Calculated properties

crystal	space group	system	theory	remark	result	lab value
Ta2NbMo3	No. 166	-	LDA	-	volume 16.8 Å^3/atom	-
MgTi2Au3	No. 123	-	HISS	-	DOS near E_F (about ±0.2 eV) 0.422 states/eV per atom; spin polarization ratio near the Fermi energy 1.75 %; maximum spin magnetic moment on a single atom 0.963 Bohr magnetons	-
Y3PdIn2Al3	No. 189	-	SevenNet-l3i5 (machine-learned potential)	-	elastic tensor component C44 36.29 GPa; ν_H 0.330; v_L (polycrystal) 4.398 km/s; transverse sound velocity v_t of the polycrystalline aggregate 2.216 km/s; Debye temperature derived from elastic moduli 263.8 K	-
Ca2NbN3	No. 15	-	r²SCAN	-	hole effective mass m_h* harmonically averaged over directions 0.587 m_e	-
Sb3GaAlAs5	No. 8	-	GGA-PBEsol	-	ρ_calc 6.176 g/cm3; average nearest-neighbor distance 2.637 Å; lattice constant a 27.90 Å; lattice constant b 3.974 Å; lattice parameter c 4.091 Å; ∠(a, c) of the conventional cell 97.32 deg	-
W2SeS2Te	P1	-	SevenNet-0+D3(BJ) (machine-learned potential)	-	formation energy per atom -0.70 eV per atom	-
Mg3Y3AgSi2	P-62m	-	PET-OMat-S (machine-learned potential)	-	lowest q = 0 optical phonon frequency ν_opt (minus sign if imaginary) 106.3 cm-1	-
HfZr2SiO8	No. 111	-	GGA-PBEsol	-	ε(0) 19.8	-
Cd3FeCu2O6	No. 12	-	GGA-PBEsol	-	average distance from the Cd site to its 8 nearest neighbors 2.471 Å	-
Hf2ZrPd3Zn6	No. 44	-	r2SCAN+rVV10	-	formation energy per atom -0.46 eV per atom	-
1T-TiSe2	No. 164	-1.2% axial strain in the [1-100] direction	LDA	-	volume 19.7 Å^3/atom	unstrained TiSe2 (P-3m1): volume = 21.60 Å³/atom (diffraction)
Rb2CdF2I2	No. 139	-	SevenNet-0+D3(BJ) (machine-learned potential)	-	volume 28.6 Å^3/atom	-
ScNi2Si2	No. 139	-	GGA-PBEsol	-	DOS near E_F (about ±0.2 eV) 0.707 states/eV per atom	-
Mg2SeTe	P4/mmm	-	PET-OMat-S (machine-learned potential)	-	Voigt–Reuss–Hill shear modulus 35.39 GPa; Hill Young's modulus E_H 87.44 GPa; elastic tensor component C11 103.5 GPa; elastic tensor component C12 31.45 GPa; elastic tensor component C13 29.64 GPa; elastic tensor component C33 107.3 GPa	-
RbMgAuSe2	No. 67	-	PET-OMAD-S (machine-learned potential)	-	Voigt–Reuss–Hill shear modulus 7.11 GPa; Hill Young's modulus E_H 19.25 GPa; ν_H 0.354; v_L (polycrystal) 2.366 km/s; transverse sound velocity v_t of the polycrystalline aggregate 1.124 km/s; Debye temperature derived from elastic moduli 124.8 K	-
CaSe	No. 194	-	GGA-PBEsol	-	calculated bandgap 2.05 eV	CaSe (NaCl type, Fm-3m): band gap = 3.85 eV (single crystal, 2 K, indirect, X conduction band to Gamma valence band)
MgCN2	No. 166	uniaxial ε_[0001] = +1%, ε_⊥ = 0	LDA	-	calculated bandgap 3.48 eV	-
Ga6Sb3Se2S	No. 12	-	PET-OMAD-S (machine-learned potential)	-	Voigt–Reuss–Hill shear modulus 18.00 GPa; Hill Young's modulus E_H 49.34 GPa; max. Γ phonon freq. (computed cell) 165.0 cm-1; ν_H 0.370; v_L (polycrystal) 3.705 km/s; transverse sound velocity v_t of the polycrystalline aggregate 1.682 km/s	-
Sr2CaTe3	P-3m1	-	SOGGA	-	hole effective mass m_h* harmonically averaged over directions 0.309 m_e; Voigt–Reuss–Hill shear modulus 22.85 GPa; Hill Young's modulus E_H 57.04 GPa; elastic tensor component C11 66.31 GPa; elastic tensor component C12 19.37 GPa	-
Pb2HgSnS4	No. 25	-	PET-MAD-S 1.6 (machine-learned potential)	-	lowest q = 0 optical phonon frequency ν_opt (minus sign if imaginary) -105.5 cm-1	-
Sr2PdAg	No. 123	-	PET-OMAD-S (machine-learned potential)	-	lowest q = 0 optical phonon frequency ν_opt (minus sign if imaginary) 65.33 cm-1	-
MgTiCu4	No. 216	-	SevenNet-l3i5 (machine-learned potential)	-	bulk elastic modulus 119 GPa	-
BaAuAgSn2	No. 22	-	r²SCAN	-	volume 26.8 Å^3/atom	-
Pd3Sn	No. 59	-	PET-MAD-S 1.6 (machine-learned potential)	-	volume 16.1 Å^3/atom	Pd3Sn (Pm-3m): volume = 15.71 Å³/atom (diffraction)
CaMn2NAs	No. 63	-	SevenNet-l3i5 (machine-learned potential)	-	volume 14.7 Å^3/atom	-
NaGeP	No. 160	-	N12	-	hole effective mass m_h* harmonically averaged over directions 0.437 m_e; Voigt–Reuss–Hill shear modulus 28.25 GPa; Hill Young's modulus E_H 69.27 GPa; elastic tensor component C11 112.6 GPa; elastic tensor component C12 22.42 GPa	-
Sc2CH2	P-3m1	+0.5% biaxial strain in the (0001) plane	WC	-	volume 10.5 Å^3/atom	-
Sr2ZnSi	No. 38	-	WC	-	DOS near E_F (about ±0.2 eV) 0.619 states/eV per atom; Fermi-surface average of v_F 2.420 10⁵ m/s	-
LaAlSeS	No. 6	-	GGA-PBEsol	-	volume 22.9 Å^3/atom	-
ScNbRu4	No. 216	-	GGA-PBEsol	without LO-TO splitting	ω_max(Γ) 308 cm-1	-
MgHgZn3Se5	No. 160	-	HSE	-	calculated minimum direct band gap 1.322 eV	-
TaAlC2	No. 123	-	LDA	-	DOS near E_F (about ±0.2 eV) 0.220 states/eV per atom; Fermi-surface average of v_F 5.120 10⁵ m/s	-